HSE run on RbKNa2MgZn3P4 in Cm, monoclinic finished: calculated band gap = 1.5 eV
GGA-PBEsol run on Sc4Te5Se in C2, monoclinic finished: shear modulus (Hill average) = 24.93 GPa, Young's modulus (Hill average) = 64.91 GPa, highest zone-centre vibration of the computed cell = 272.5 cm⁻¹, energy of mixing from Sc2Se3 and Sc2Te3 in the R-3c structure = 11.83 meV/atom, Poisson's ratio (Hill average) = 0.302, longitudinal speed of sound in a polycrystal = 4.080 km/s
r²SCAN run on Cs2KZrOH5 in I4mm, +1% uniaxial strain along [100], other dimensions held (remark: without LO-TO splitting) finished: top optical phonon = 1449 cm-1
LAK run on Al4P3N in P-43m, cubic finished: calculated band gap = 1.4 eV
r²SCAN run on BaTiAs2O8 in C2/m, monoclinic finished: volume = 15 Å³/atom
GGA-PBEsol run on In3Ga2Sb5 in I-4m2 (remark: without LO-TO splitting) finished: top optical phonon = 207 cm-1
WC run on Pt2AuZn3 in P4/mmm, tetragonal finished: density of states within about 0.2 eV of the Fermi level = 0.270 states/eV per atom
r²SCAN run on W2Si3C5 in R3m finished: energy of formation = 0.0 eV/atom
PBEsol+D3 run on AuSnSb in F-43m (remark: without LO-TO splitting) finished: top optical phonon = 105 cm-1
GGA-PBEsol run on CdSnO3 in R3c, rhombohedral finished: mean electron mass = 0.15 m_e
r²SCAN run on spinel Sc2MgSe4 in Fd-3m, cubic (remark: without LO-TO splitting) finished: top optical phonon = 299 cm-1
SevenNet-l3i5 (machine-learned potential) run on RuNi2Al3 in P-3m1, trigonal (remark: without LO-TO splitting) finished: top optical phonon = 323 cm-1
r²SCAN run on SrHOI in P6_3mc, hexagonal, (0001) in-plane biaxial strain of -3% finished: strain normal to the (0001) plane = 1.627 %
SevenNet-0 (machine-learned potential) run on HfV2WN4 in Pmm2 (remark: doubtful: it relaxed to a cell whose proportions differ from the given one's by over 8%) finished: volume = 10 Å³/atom
PET-OMAD-S (machine-learned potential) run on InGa4As3NSb in Cm finished: volume = 22 Å³/atom
OFR2 run on TiVGe in I4/mmm, tetragonal, +0.5% [100] uniaxial strain finished: density of states within about 0.2 eV of the Fermi level = 0.553 states/eV per atom
MACE-MPA-0 (machine-learned potential) run on Ir4P4Te3S in R3, rhombohedral, (0001) in-plane biaxial strain of -3% (remark: without LO-TO splitting) finished: top optical phonon = 375 cm-1
GGA-PBEsol run on LaRu2Si2B in P4/mmm, tetragonal, in the unit cell of LaRu2Al2B finished: phonon-limited resistivity at 300 K = 37 μΩ cm
evGW@r2SCAN run on MgZn2O3 in I4/mmm, tetragonal finished: calculated band gap = 4.4 eV; vs lab value: MgZn2O3 (alloy, P63mc): band gap = 3.99 eV (film, optical transmission)
HSE06+D3(BJ) run on HfZr3SeTe7 in Pm finished: volume = 27 Å³/atom
HSE run on MgHf2Rh in P4mm, tetragonal, under 6 GPa pressure finished: lowest optical phonon at the zone centre (negative if imaginary) = 124.9 cm⁻¹
HSE run on Ra2YPO6 in Fm-3m finished: mean electron mass = 1.20 m_e
OFR2 run on Co7Al in Fm-3m, cubic finished: density of states within about 0.2 eV of the Fermi level = 0.928 states/eV per atom, spin polarisation near the Fermi level = -57.11 %, largest spin moment on one atom = 1.644 μB
HSE run on CsMgH2F in P4/mmm, tetragonal (remark: doubtful: it includes the strain energy of another functional's geometry) finished: energy of formation = -1.2 eV/atom
PBEsol+DMFT run on NbGe2 in Fddd, orthorhombic finished: calculated band gap = 0.0 eV; vs lab value: NbGe2 (CrSi2 type, P6222): band gap = 0 eV (metallic, no gap)
r²SCAN run on Ge4Sn2SiC in Pm finished: density = 5.359 g/cm³, mean distance to the nearest neighbour = 2.289 Å, lattice constant a = 6.899 Å, lattice constant b = 3.898 Å, lattice constant c = 6.950 Å, β of the conventional cell = 109.6 °
HSE06+D3(BJ) run on Bi4S4I3Cl in Cm, monoclinic, in the unit cell of Bi4Se4I3Cl finished: calculated band gap = 2.1 eV
rigid-ion Morse (force field) run on Sr2Sn3O8 in C2/m, monoclinic finished: elastic Debye temperature = 364.4 K
HSE run on LiRuF6 in P312 finished: lattice constant a = 4.953 Å, lattice constant c = 4.656 Å, density = 3.727 g/cm³, mean distance to the nearest neighbour = 1.885 Å, shortest distance from Ru to its first shell of neighbours = 1.855 Å, longest distance from Ru to its first shell of neighbours = 1.855 Å
r2SCAN+rVV10 run on SnSb2Te4 in R-3m, rhombohedral, -1.5% [1-100] uniaxial strain finished: lowest optical phonon at the zone centre (negative if imaginary) = 33.24 cm⁻¹
DFT-LDA run on ScSbSe3 in P2_1/m, monoclinic, -1% [100] uniaxial strain finished: volume = 25 Å³/atom
r²SCAN run on Ta5V in P4/mmm, tetragonal, +3% [110] uniaxial strain finished: density of states within about 0.2 eV of the Fermi level = 1.392 states/eV per atom, energy relative to the unstrained cell = 7.622 meV/atom, uniaxial stress, positive in tension = 4.554 GPa